First-principles data

We ran DFT-PBEsol on In2Al2Sb3As (space group P-4m2) and found that its bulk modulus is 51 GPa.

When tetragonal PtRh4Au4 (space group I4/mmm) is calculated with DFT (LDA) (remark: doubtful), the density of states within about 0.4 eV of the Fermi level is 1.465 states/eV per atom.

We ran AM05 on tetragonal Sc2PN (space group P4/mmm) (remark: doubtful: the cell and its end members may not have kept one structure) and found that its energy of mixing from ScN and ScP in the Fm-3m structure is 400.3 meV/atom.

When Cs2LiScCl6 (space group Fm-3m) is calculated with SCAN (remark: doubtful: it includes the strain energy of another functional's geometry), the formation energy is -2.42 eV per atom.

We ran DFT (r2SCAN) on tetragonal CoCuAl (space group P4/nmm) and found that its density is 6.936 g/cm³, its mean distance to the nearest neighbour is 2.478 Å, its lattice constant a is 2.920 Å, its lattice constant c is 8.393 Å and its mean distance from the Co site to its 14 nearest neighbours is 2.638 Å.

We ran SCC-DFTB (tight binding) on Ag (biaxially strained by -0.75% in the (110) plane) and found that its volume is 19.2 Å³ per atom. In the lab, unstrained Ag (Fm-3m) shows a volume of 17.05 Å³/atom (293 K, diffraction).

We ran rSCAN on cubic CaPdAg4 (space group F-43m) (remark: doubtful: it includes the strain energy of another functional's geometry) and found that its formation energy is -0.19 eV per atom.

When rhombohedral Sr2LaAl9 (space group R-3m) is calculated with HSE12+SOC, the computed band gap is 0.00 eV.